1. BiGaTe<sub>3</sub> (C2/m): MACE-MPA-0 (machine-learned potential) isotropic shear modulus μ (Hill approximation) 9.80 GPa, VRH Young's modulus 26.71 GPa, maximum phonon frequency at Γ (simulation cell) 135.4 1/cm, Poisson's ratio from the Hill-averaged bulk and shear moduli 0.363, speed of sound (longitudinal, polycrystalline) 2.571 km s⁻¹, polycrystalline transverse sound velocity 1.193 km s⁻¹
2. Mo<sub>2</sub>Re (Fmmm): PET-OMAD-S (machine-learned potential) isotropic shear modulus μ (Hill approximation) 90.94 GPa, VRH Young's modulus 247.1 GPa, Poisson's ratio from the Hill-averaged bulk and shear moduli 0.359, speed of sound (longitudinal, polycrystalline) 5.455 km s⁻¹, polycrystalline transverse sound velocity 2.561 km s⁻¹, Debye temperature Θ<sub>D</sub> from the average sound velocity 347.3 K
3. Hf2Zr4TiNbO16 (Imm2): MACE-MPA-0 (machine-learned potential) isotropic shear modulus μ (Hill approximation) 90.55 GPa, VRH Young's modulus 236.1 GPa, maximum phonon frequency at Γ (simulation cell) 709.2 1/cm, mixing energy relative to HfZr<sub>2</sub>TiO<sub>8</sub> and HfZr<sub>2</sub>NbO<sub>8</sub> in the Cmm2 structure -22.59 meV per atom
4. ordered Mg<sub>0.4</sub>Zn<sub>0.6</sub>O (Imm2): MACE-MPA-0 (machine-learned potential) isotropic shear modulus μ (Hill approximation) 43.33 GPa, VRH Young's modulus 116.3 GPa, Poisson's ratio from the Hill-averaged bulk and shear moduli 0.342
5. Cd<sub>2</sub>AlCr<sub>3</sub>S<sub>8</sub> (R-3m): PBE isotropic shear modulus μ (Hill approximation) 33.17 GPa, VRH Young's modulus 87.60 GPa, maximum phonon frequency at Γ (simulation cell) 386.1 1/cm, maximum spin magnetic moment on a single atom 2.709 μB, mixing energy relative to CdCr<sub>2</sub>S<sub>4</sub> and CdAl<sub>2</sub>S<sub>4</sub> in the Fd-3m structure -2.285 meV per atom, Poisson's ratio from the Hill-averaged bulk and shear moduli 0.321
6. Nb2AsP (Imm2): PET-OMAD-S (machine-learned potential) isotropic shear modulus μ (Hill approximation) 84.78 GPa, VRH Young's modulus 217.4 GPa
7. ordered AgAl<sub>0.25</sub>Ga<sub>0.75</sub>SeTe (C2): PET-OMat-S+D3(BJ) (machine-learned potential) isotropic shear modulus μ (Hill approximation) 13.00 GPa, VRH Young's modulus 35.87 GPa, maximum phonon frequency at Γ (simulation cell) 346.3 1/cm, mixing energy relative to AgAlSeTe and AgGaSeTe in the I212121 structure 0.271 meV per atom
8. CoCuAl<sub>2</sub> (Pmn2<sub>1</sub>): PET-OMat-S (machine-learned potential) isotropic shear modulus μ (Hill approximation) 29.56 GPa, VRH Young's modulus 82.78 GPa
9. HfNi<sub>4</sub>AsP (Cmmm): PET-OMat-S (machine-learned potential) isotropic shear modulus μ (Hill approximation) 70.29 GPa, VRH Young's modulus 187.0 GPa, maximum phonon frequency at Γ (simulation cell) 392.9 1/cm, mixing energy relative to HfNi<sub>4</sub>As<sub>2</sub> and HfNi<sub>4</sub>P<sub>2</sub> in the P42/mnm structure 5.555 meV per atom, Poisson's ratio from the Hill-averaged bulk and shear moduli 0.330, speed of sound (longitudinal, polycrystalline) 5.352 km s⁻¹
10. Sc<sub>2</sub>YInO<sub>6</sub> (R3): PBEsol isotropic shear modulus μ (Hill approximation) 68.49 GPa, VRH Young's modulus 180.9 GPa, maximum phonon frequency at Γ (simulation cell) 608.3 1/cm, mixing energy relative to ScInO<sub>3</sub> and ScYO<sub>3</sub> in the R32 structure -2.714 meV per atom, Poisson's ratio from the Hill-averaged bulk and shear moduli 0.321, speed of sound (longitudinal, polycrystalline) 7.070 km s⁻¹
11. beta-silicon carbide: Tersoff (force field) isotropic shear modulus μ (Hill approximation) 181.4 GPa, VRH Young's modulus 428.6 GPa, mixing energy relative to C and Si in the Fd-3m structure -338.4 meV per atom, Poisson's ratio from the Hill-averaged bulk and shear moduli 0.181, speed of sound (longitudinal, polycrystalline) 12.04 km s⁻¹, polycrystalline transverse sound velocity 7.511 km s⁻¹; vs observed: shear modulus 192 GPa (zinc blende (3C, beta), quoted earlier experiment), Young's modulus 460 GPa (β, single crystal, nanoindentation), Poisson's ratio 0.14 (3C (β)), longitudinal speed of sound 11.2 km/s (cubic); SiC (phase not stated): transverse speed of sound 7.57 km/s (typical polycrystalline ceramic, density 3.16 g/cm3)
12. Al5BN6 (P-62m): r²SCAN+rVV10 isotropic shear modulus μ (Hill approximation) 51.86 GPa, VRH Young's modulus 134.1 GPa